DFT results

| Crystal | Symmetry | experimental value | Method | Remark | Result |
|---|---|---|---|---|---|
| L12 PdCu$_3$ | - | a = 3.65 Å (L1_2) | rVV10 | - | unit-cell edge length a 3.744 Å |
| BaPd(IO3)4 | P1 | - | BLYP | - | unit-cell edge length a 6.259 Å; unit-cell edge length b 7.741 Å; cell parameter along the c axis 8.442 Å; angle between the b and c axes 105.55 degrees; unit-cell angle β 96.06 degrees; lattice angle γ 112.20 degrees |
| ordered In$_{0.5}$Al$_{0.5}$P | I$\bar{4}$2d | - | PBE+D3 | - | unit-cell edge length a 5.669 Å; cell parameter along the c axis 11.287 Å |
| layered lithium cobalt dioxide | R$\bar{3}$m | a = 2.816, c = 14.056 Å (alpha-NaFeO2 type) | HSEsol | - | unit-cell edge length a 2.774 Å; cell parameter along the c axis 13.866 Å |
| lillianite (Pb$_3$Bi$_2$S$_6$) | - | a = 4.09, b = 13.58, c = 20.51 Å (diffraction, on the paper's own axes) | RPBE | it relaxed far from the starting structure | unit-cell edge length a 4.187 Å; unit-cell edge length b 13.942 Å; cell parameter along the c axis 21.210 Å |
| SrO2 | I4/mmm | a = 5.03 Å (CaC2 type, larger face-centred tetragonal cell) | revPBE+D3 | - | unit-cell edge length a 3.548 Å; cell parameter along the c axis 6.758 Å |
| Hg$_7$InS$_6$Cl$_5$ | P$\bar{1}$ | - | LAK | - | unit-cell edge length a 7.624 Å; unit-cell edge length b 10.776 Å; cell parameter along the c axis 14.112 Å; angle between the b and c axes 109.64 degrees; unit-cell angle β 105.51 degrees; lattice angle γ 93.37 degrees |
| rock salt ytterbium(II) sulfide | - | a = 5.691 Å | HSE06 | - | unit-cell edge length a 5.708 Å |